r²SCAN+rVV10 predicts that O5SbV [#19] has a shear modulus of 33 GPa and a Young's modulus E of 81 GPa.
hybrid DFT (HSE06) gives Cs2I6NaY [#14] a computed band gap E_g of 4.37 eV. As measured, it has an optical gap of 3.65 eV (powder, diffuse reflectance).
hybrid DFT (HSE06) gives CuSO3F [C2/m] a computed smallest valence-to-conduction band separation at the same k-point of 3.24 eV.
DFT (r2SCAN) predicts that AuBi10LaO28Ta4 [#1] has an average volume per atom of 14.8 Å³ per atom.
DFT (PBEsol) predicts that Pt9Al [P-62m] has a crystallographic density D_x of 19.89 g/cm^3, an E_hull (compound itself excluded from the hull) of 30 meV per atom and a N(E_F) of 1.30 per eV per atom.
r²SCAN+rVV10 predicts that the (123) surface of Cs4MgCd5Te8 [I222] has a surface formation energy of 0.32 J/m^2.
DFT (r2SCAN) gives the (012) surface of TiCoCu2 [Pmmn] a surface formation energy of 2.09 J/m^2.
r²SCAN+rVV10 predicts that O17Se2U2V2 [#2] has a B_0 of 24 GPa.
HSEsol gives AtBa8Bi8Cl39 [#1] a ΔH_f of -1.72 eV/atom.
DFT (r2SCAN) predicts that GeIn2N4Zn [#81] has a total magnetic moment per atom of 0.00 μB/atom.
DFT (r2SCAN) gives the (111) surface of AsAuBa2 [#225] an E_vac − E_VBM of 3.06 eV.
r²SCAN+rVV10 predicts that Ca3MgN6Sb2 [#12] has a computed band gap E_g of 2.12 eV.
DFT (r2SCAN) gives BaSi4O9 [Pbcm] an average volume per atom of 14.8 Å³ per atom.
hybrid DFT (HSE06) gives La2TiO5 [Pnma] a computed smallest valence-to-conduction band separation at the same k-point of 5.27 eV.
r²SCAN+rVV10 gives BO4V [#82] an average volume per atom of 13.2 Å³ per atom.
DFT (r2SCAN) predicts that Ba2Bi2O5 [#14] has a shear modulus of 25 GPa and a Young's modulus E of 64 GPa.
DFT (r2SCAN) predicts that the (111) surface of C15 ErPt2 has a surface formation energy of 1.67 J/m^2.
DFT (r2SCAN) gives CeY11Co35GaB24 [Cm] (remark: the magnetic order is undecided) a largest site-resolved magnetic moment of 0.72 Bohr magnetons, a μ_0M_s of 0.05 T and an unsigned degree of spin polarisation at E_F of 7 %.
DFT (r2SCAN) gives the (210) surface of O6Sn2Ti [#136] (remark: may be polar) a surface formation energy of 1.40 J/m^2.
hybrid DFT (HSE06) predicts that ordered CaCd0.75Zn0.25Hf2O6 [#2] has a computed band gap E_g of 5.31 eV.
DFT (r2SCAN) gives HfZrC [R3m] a total magnetic moment per atom of 0.00 μB/atom.
r²SCAN+rVV10 gives SnSi9 [P2/c] a computed band gap E_g of 0.66 eV.
DFT (r2SCAN) gives Ba2O6PbTi [#225] a computed band gap E_g of 1.95 eV.
DFT (r2SCAN) gives AuO2Sc [#194] an average volume per atom of 13.8 Å³ per atom.